r2SCAN meta-GGA gives As3Ga5PSb [R3m, rhombohedral] a cell volume per atom of 23.4 Å^3/atom.

DFT-LDA predicts that h-BN (external pressure of 6 GPa) has a cell volume per atom of 7.7 Å^3/atom. In experiments on BN (P63/mmc) at ambient pressure, the volume is 9.04 Å³/atom (diffraction).